compound, symmetry, system, functional, remark, result, measured
AgTi4, "I4/mmm, No. 139", -, HSE06, -, volume 17 Å³ per atom, -
Ba3OS4Sn, "R3m, No. 160", -, HSE06, -, calculated band gap 3.3 eV, -
BrClTa, "P3m1, No. 156", -, LDA, -, density of states within about 0.2 eV of the Fermi level 0.396 states/eV per atom; mean Fermi velocity 5.549 10⁵ m/s; shear modulus (Hill average) 13.69 GPa; Young's modulus (Hill average) 37.87 GPa; elastic constant C11 154.3 GPa; elastic constant C12 94.06 GPa, -
Ru4ZrGe3, Im-3m, -, PET-OMat-S (machine-learned potential), -, transverse speed of sound in a polycrystal 2.751 km/s; elastic Debye temperature 374.3 K, -
ordered Ga0.25Al0.75As, "P-43m, No. 215", -1.5% isotropic strain within the (001) plane, r2SCAN, -, "energy relative to the unstrained cell 4.060 meV/atom; mean in-plane stress, positive in tension -1.906 GPa", -
AsGa2In3N4, "R3m, No. 160", uniaxial strain ∥ [0001]: +2.25%, PBEsol, -, volume 16 Å³ per atom, -
ordered MgSe0.5Te0.5, "I-42d, No. 122", +2.4% isotropic strain within the (001) plane, r2SCAN, -, volume 30 Å³ per atom, -
wurtzite boron phosphide, -, uniaxial strain ∥ [0001]: -2.4%, r2SCAN, -, "energy relative to the unstrained cell 10.49 meV/atom; uniaxial stress, positive in tension -12.27 GPa", -
Hg2SeTe2Zn, "Imm2, No. 44", P = 1.5 GPa, PBEsol, -, lowest optical phonon at the zone centre (negative if imaginary) 14.72 cm⁻¹, -
Mo3Nb4Ru, "Pmmm, No. 47", -, r2SCAN, -, density of states within about 0.2 eV of the Fermi level 0.559 states/eV per atom, -
ordered CsSr0.5Ca0.5Br3, "Fm-3m, No. 225", -, PBEsol, without LO-TO splitting, highest zone-center phonon frequency 211 cm⁻¹, -
AuPt3Ru2V2, "Fmmm, No. 69", -, SevenNet-l3i5 (machine-learned potential), -, elastic Debye temperature 321.6 K, -
trigonal selenium, -, uniaxial strain ∥ [0001]: +3%, rVV10, -, volume 27 Å³ per atom, unstrained Se (P3121): volume = 26.10 Å³/atom (diffraction)
La6SnSiC2, Fm-3m, -, r2SCAN, -, formation energy -0.5 eV per atom, -
Ta2NbV3Mn6, Cmmm, +1% biaxial strain in the (010) plane, r2SCAN, without LO-TO splitting, highest zone-center phonon frequency 344 cm⁻¹, -
Ti2CSn, R-3m, -, MACE-MPA-0 (machine-learned potential), -, volume 15 Å³ per atom, -
ordered Mg0.25Hg0.75O, "Pmmm, No. 47", -, HSE06, -, calculated band gap 0.0 eV, -
Li2BF5, I41/amd, -, GW (G0W0 from r2SCAN), -, calculated band gap 12.5 eV, -
MnTa3, "Cmmm, No. 65", -, r2SCAN, without LO-TO splitting, highest zone-center phonon frequency 252 cm⁻¹, -
In2O11Si3Sn, "P1, No. 1", -, r2SCAN+D3(BJ), -, mean electron effective mass 0.50 electron masses, -
Sr2YScAg4Zn2, C222, -, r2SCAN, -, density of states within about 0.2 eV of the Fermi level 0.836 states/eV per atom, -
BaBr3Cs, "I4/mcm, No. 140", -, optB88-vdW, -, calculated smallest direct gap 4.116 eV, -
2H-tungsten diselenide, -, -, HSE06+D3, without LO-TO splitting, highest zone-center phonon frequency 323 cm⁻¹, highest zone-centre phonon = 310 cm⁻¹ (resonant Raman scattering)
barium trisulfide, "P-421m, No. 113", +0.5% isotropic strain within the (001) plane, PBEsol, -, "energy relative to the unstrained cell 0.272 meV/atom; mean in-plane stress, positive in tension 0.415 GPa", -
ClN2Sr2, "C2/c, No. 15", -, r2SCAN, -, lowest optical phonon at the zone centre (negative if imaginary) 82.67 cm⁻¹, -
ordered Mg0.5Zn0.5Ga2O4, "R3m, No. 160", -, r2SCAN, doubtful, hole mass (harmonic mean over directions) 2.155 m_e, -
zinc-blende mercury sulfide, -, uniaxial strain ∥ [001]: +0.5%, Stillinger-Weber (force field), -, "energy relative to the unstrained cell 0.098 meV/atom; uniaxial stress, positive in tension 0.251 GPa", -
lanthanum orthoantimonate, "I41/a, No. 88", -, PBEsol, -, calculated smallest direct gap 2.739 eV, -
Mo2Si4TiW, "Pmm2, No. 25", -, BEEF-vdW, -, volume 15 Å³ per atom, -
B2La2NiPdRh4, "I4/mmm, No. 139", "[001] axis strained by +3%, remaining dimensions unchanged", PBEsol, -, lowest optical phonon at the zone centre (negative if imaginary) 44.77 cm⁻¹, -
wurtzite ZnO, P63mc, -0.75% biaxial strain in the (10-10) plane, PBEsol, -, volume 12 Å³ per atom, unstrained ZnO (P63mc): volume = 11.80 Å³/atom (diffraction)
CrInRu2, "R-3m, No. 166", -, PBEsol, not the ground state, elastic constant C33 361.3 GPa; elastic constant C44 82.73 GPa; highest zone-centre vibration of the computed cell 252.9 cm⁻¹; largest spin moment on one atom 1.618 μB; Poisson's ratio (Hill average) 0.331; longitudinal speed of sound in a polycrystal 5.653 km/s, -